First-principles data

1. Rh7In in Fm-3m: vdW-DF-cx mean atomic volume 14.3 Å³/atom
2. K2GaH5 in P4/mmm: DFT-LDA elastic stiffness constant C44 19.89 GPa, VRH Poisson's ratio 0.221, polycrystalline P-wave velocity 4.693 km s⁻¹, polycrystalline transverse sound velocity 2.809 km s⁻¹, Θ_D (elastic) 386.1 K
3. ZrMo2Se8 in P-3m1: PBEsol+DMFT largest long-lived d-shell local moment in the paramagnetic state 0.000 μ_B, largest unscreened (instantaneous) d-shell local moment 1.756 μ_B
4. half-Heusler TiPdGe, ε_biax = -0.75% in the (110) plane: DFT-LDA energy relative to the unstrained structure 1.793 meV/atom, average of the two in-plane principal stresses (tension taken as positive) -2.066 GPa
5. Ti2ZnPb in P4/mmm: DFT (PBEsol) (remark: without LO-TO splitting) ω_max(Γ) 278 cm-1
6. RhCo4 in I4/m: BEEF-vdW density of states within about 0.4 eV of the Fermi energy 1.200 states/eV per atom, spin polarization near the Fermi level -65.37 %, highest spin magnetic moment among all atomic sites 1.788 μ_B
7. Mg2Si in Fm-3m: PBEsol+D3(BJ) mean atomic volume 20.7 Å³/atom [observed: volume = 21.34 Å³/atom (diffraction)]
8. BeCu2Br4 in I-42m: r2SCANh theoretical band gap 3.25 eV
9. AgAlSiSe4 in I-4, +2% strain applied along the [001] axis: HISS theoretical minimum direct energy gap 3.688 eV
10. CoNbO3 in R-3: PET-OMat-S (machine-learned potential) (remark: not the ground state; without LO-TO splitting) ω_max(Γ) 549 cm-1
11. Na3In2GaO6 in C2/m, constrained to the Ag3In2GaO6 lattice: SevenNet-l3i5 (machine-learned potential) lowest zone-centre optic mode frequency (negative when imaginary) -145.3 cm-1
12. TiNb2Al9 in P-3m1: HSE06 hybrid DFT theoretical band gap 0.00 eV
13. GeC2O4 in C2/c: r2SCAN+rVV10 mean atomic volume 12.8 Å³/atom
14. HfTi2AlC4 in Pmmm: r2SCAN meta-GGA total EPC strength λ 0.417, conduction-electron mean free path at 300 K 6.902 nm
15. In6GaAlAs8 in R3m: SG4 (remark: doubtful: it includes the strain energy of another functional's geometry) E_f -0.17 eV/atom
16. Cu3Y2AlO6 in C2/m: DFT (PBEsol) theoretical band gap 2.32 eV